DFT results

In experiments on unstrained NiTiO3 (R-3), the saturation moment per atom is 0.446 μB (in a saturating field, 1.5 K, pulsed-field magnetisation). LDA predicts that ilmenite NiTiO3 in R-3 (+3% uniaxial strain along [1-100]) (remark: not the ground state) has a net magnetic moment μ of 0.40 μB per atom.
HSE06 predicts that tetragonal CoYP$_2$ in I$\bar{4}$m2, #119 has an enthalpy of formation of -0.91 eV/atom.
PBEsol gives tetragonal GaAl$_5$Co$_2$Ti$_4$ in I4/mmm, #139 a near-Fermi-level density of states (DOS, window half-width ≈ 0.4 eV) of 0.743 states/eV per atom, a spin polarization near E$_F$ of -0.79 %, an isotropic shear modulus μ (Hill approximation) of 85.56 GPa, a VRH-averaged elastic modulus E of 212.6 GPa, a highest Γ-point phonon frequency of the simulation cell of 368.9 1/cm and a max. atomic spin moment m$_s$ of 0.130 μB.
Experimentally, unstrained LiC2HO2 (P-1) has a volume of 9.79 Å³/atom (120 K, diffraction). r²SCAN predicts that LiC2HO2 in P-1 (-1.5% uniaxial strain along [100]) has a V/N of 9.6 A^3/atom.
PBEsol gives rhombohedral VMnF$_6$ in R$\bar{3}$, #148 an elastic stiffness constant C$_{13}$ of 19.61 GPa, an elastic stiffness constant C$_{33}$ of 77.13 GPa, an elastic stiffness constant C$_{44}$ of 37.63 GPa, a max. atomic spin moment m$_s$ of 4.064 μB, a Poisson's ratio (Hill) of 0.070 and a longitudinal sound speed in the polycrystalline material of 3.953 km s⁻¹.
r²SCAN predicts that orthorhombic In$_4$P$_3$Sb in Pmm2, #25 has a calculated minimum direct energy gap of 0.292 eV.
HSE06 gives tetragonal CaHgC$_4$N$_4$S$_4$ in I$\bar{4}$, #82 a calculated minimum direct energy gap of 3.504 eV and a hole effective mass (harmonic mean over directions) of 3.163 m_0.
HSE06 predicts that cubic AgPdSrBa in F$\bar{4}$3m, #216 has a bulk modulus of 30 GPa.
SOGGA gives cubic NiIrScMg in F$\bar{4}$3m, #216 a near-Fermi-level density of states (DOS, window half-width ≈ 0.2 eV) of 0.363 states/eV per atom and a ⟨v$_F$⟩ of 4.100 10⁵ m/s.
HISS+SOC gives trigonal WTaSi$_2$C$_4$ in P3m1, #156 a calculated energy band gap of 0.00 eV.
PBEsol gives monoclinic NbCrSr$_2$O$_6$ in C2/m, #12 (P = 2 GPa) (remark: not the ground state) a V/N of 11.9 A^3/atom.
HSEsol gives rhombohedral Cd$_2$Ir$_3$Zr$_2$ in R$\bar{3}$m, #166 (uniaxial strain ε = +2.4% along [1$\bar{1}$00]) a near-Fermi-level density of states (DOS, window half-width ≈ 0.2 eV) of 0.395 states/eV per atom, an E$_{strain}$ of 5.672 meV per atom and a uniaxial stress (tension positive) of 3.879 GPa.
PBEsol gives Sn2GeSe3 in P3m1 an a of 4.108 Å, a unit-cell edge length c of 10.14 Å, a crystal density of 6.126 g/cc, an average nearest-neighbor distance of 2.857 Å, a d$_{min}$(Ge–first shell) of 2.772 Å and a maximum first-shell bond length around germanium of 2.874 Å.
r²SCAN gives trigonal Al$_5$GaAs$_5$Sb in P3m1, #156 an a of 4.072 Å, a unit-cell edge length c of 19.96 Å, a crystal density of 4.061 g/cc and an average nearest-neighbor distance of 2.472 Å.
r2SCAN+rVV10 predicts that tetragonal ZnHg$_2$Cd$_2$S$_5$ in I$\bar{4}$m2, #119 has a V/N of 24.0 A^3/atom.
PBEsol gives trigonal Mo$_2$TiSi$_2$C$_5$ in P3m1, #156 a V/N of 11.7 A^3/atom.
r²SCAN gives CsO4Br in F-43m (remark: doubtful: two programs disagree under PBEsol; without LO-TO splitting) a top zone-centre optical mode of 864 1/cm.
LDA predicts that Si2CGe in P63mc has an enthalpy of formation of 0.36 eV/atom.
N12 predicts that B3PAsSb in P3m1 (at 8 GPa) (remark: without LO-TO splitting) has a top zone-centre optical mode of 827 1/cm.
HSE06 gives hexagonal Ti$_2$TaC in P6$_3$/mmc, #194 a near-Fermi-level density of states (DOS, window half-width ≈ 0.2 eV) of 0.645 states/eV per atom.
PBEsol predicts that RuCuZn2 in P4/mmm has a bulk modulus of 178 GPa.
BEEF-vdW gives orthorhombic SiGe in Iba2, #45 a V/N of 20.3 A^3/atom.
LDA predicts that monoclinic SbNbO$_4$ in P2$_1$/c, #14 (remark: doubtful: it includes the strain energy of another functional's geometry) has an enthalpy of formation of -2.36 eV/atom.
LC-ωPBE predicts that RbK2ReO4 in I-4 has an elastic stiffness constant C$_{33}$ of 29.21 GPa, an elastic stiffness constant C$_{44}$ of 12.81 GPa, a Poisson's ratio (Hill) of 0.304, a longitudinal sound speed in the polycrystalline material of 3.414 km s⁻¹, a v$_t$ (polycrystal) of 1.812 km s⁻¹ and an elastic Debye temperature θ$_D$ of 223.6 K.